DFT-PBEsol run on NbZr₂O₆ (space group Immm, No. 71) finished: formation energy from the elements = -3.15 eV/atom
MACE-MPA-0 (machine-learned potential) run on Co₂FeMn (space group P4/mmm, No. 123) finished: formation energy from the elements = -0.04 eV/atom
DFT-PBE run on AlN (space group P6₃/mmc, No. 194), NiAs-type input structure finished: formation energy from the elements = -1.08 eV/atom [observed: AlN (P63mc): formation enthalpy = -318 kJ/mol (298.15 K)]
DFT-PBE run on Cd₃SeTe₂ (space group P3m1, No. 156) finished: formation energy from the elements = -0.50 eV/atom
vdW-DF-C09 run on GeBiSbSe4 (space group R3m) finished: formation energy from the elements = -0.10 eV/atom
DFT-PBE run on TiZrBa₂O₆ (space group Fm3̄m, No. 225) finished: formation energy from the elements = -3.31 eV/atom
DFT-r2SCAN run on HfSrC₄ (space group C2/m, No. 12) (remark: doubtful: it includes the strain energy of another functional's geometry) finished: formation energy from the elements = -0.17 eV/atom
DFT (LDA) run on Co₃HfP₂ (space group P6/mmm, No. 191) (remark: doubtful: it includes the strain energy of another functional's geometry) finished: formation energy from the elements = -0.81 eV/atom
MACE-MPA-0 (machine-learned potential) run on MoN (space group P6₃/mmc, No. 194) finished: formation energy from the elements = -0.40 eV/atom [observed: MoN (phase not stated): formation enthalpy = -17 kcal/mol]
DFT-r2SCAN run on Ga5AlP4As2 (space group Cm) finished: formation energy from the elements = -0.53 eV/atom
PW91 run on AlY₃Sc₃N₇ (space group Cm, No. 8) (remark: doubtful: it includes the strain energy of another functional's geometry) finished: formation energy from the elements = -1.67 eV/atom
PET-OMAD-S (machine-learned potential) run on NbTaC (space group P3m1, No. 156) finished: formation energy from the elements = -0.60 eV/atom
DFT-PBE run on In₄Au (space group I4/mmm, No. 139) finished: formation energy from the elements = -0.06 eV/atom
DFT-PBEsol run on Ti₃Ca₂BaO₉ (space group Cmmm, No. 65) finished: formation energy from the elements = -3.21 eV/atom
PBE+U run on BaSr3V2O8 (space group Cm) finished: formation energy from the elements = -2.99 eV/atom
PBEsol+D3(BJ) run on NaSb2 (space group Fd-3m) (remark: doubtful: it includes the strain energy of another functional's geometry) finished: formation energy from the elements = -0.08 eV/atom
SevenNet-0 (machine-learned potential) run on GaInNSb (space group P3m1, No. 156) (remark: doubtful: it relaxed to a cell whose proportions differ from the given one's by over 8%) finished: formation energy from the elements = 0.13 eV/atom
DFT-r2SCAN run on HfTi2VO8 (space group Pmmm) (remark: doubtful: it includes the strain energy of another functional's geometry) finished: formation energy from the elements = -3.19 eV/atom
PET-OMat-S (machine-learned potential) run on CrCoTe₄ (space group P2₁/c, No. 14) finished: formation energy from the elements = -0.15 eV/atom
MACE-MPA-0 (machine-learned potential) run on Cr₂Mo₅ (space group Fmmm, No. 69) finished: formation energy from the elements = 0.07 eV/atom
DFT-PBEsol run on RuO2 (space group Pa-3) finished: formation energy from the elements = -1.07 eV/atom [observed: RuO2 (P42/mnm): formation enthalpy = -305.1 kJ/mol, or -1.054 eV/atom (298 K, Kubaschewski thermochemical tables)]
DFT (LDA) run on K₄PI (space group R3̄m, No. 166) finished: formation energy from the elements = -0.86 eV/atom
DFT (LDA) run on WTiCrN₃ (space group P3̄m1, No. 164) (remark: doubtful: it includes the strain energy of another functional's geometry) finished: formation energy from the elements = -1.05 eV/atom
r2SCAN+rVV10 run on GeBi₃SbSe₇ (space group P3m1, No. 156) finished: formation energy from the elements = -0.35 eV/atom
PET-OMat-S (machine-learned potential) run on CoWGe (space group P6̄2m, No. 189) finished: formation energy from the elements = 0.05 eV/atom
MACE-MPA-0 (machine-learned potential) run on OsNbLi₂O₆ (space group R3̄, No. 148) finished: formation energy from the elements = -2.02 eV/atom
DFT-r2SCAN run on PbSnO2S (space group I4mm) (remark: doubtful: it includes the strain energy of another functional's geometry) finished: formation energy from the elements = -1.02 eV/atom
revPBE run on Pt₃IrGeSi₃ (space group Pm, No. 6) (remark: doubtful: it includes the strain energy of another functional's geometry) finished: formation energy from the elements = -0.58 eV/atom
DFT (LDA) run on ordered In₁.₅Ga₀.₅S₃ (space group R3, No. 146) (remark: doubtful: it includes the strain energy of another functional's geometry) finished: formation energy from the elements = -0.72 eV/atom
PET-OMat-S (machine-learned potential) run on LaLi₃ (space group P4/mmm, No. 123) finished: formation energy from the elements = 0.26 eV/atom
DFT-PBE run on AlMn₂B₂ MAB phase finished: formation energy from the elements = -0.46 eV/atom
DFT-r2SCAN run on CuCo2Pd (space group P4mm) (remark: doubtful: it includes the strain energy of another functional's geometry) finished: formation energy from the elements = 0.04 eV/atom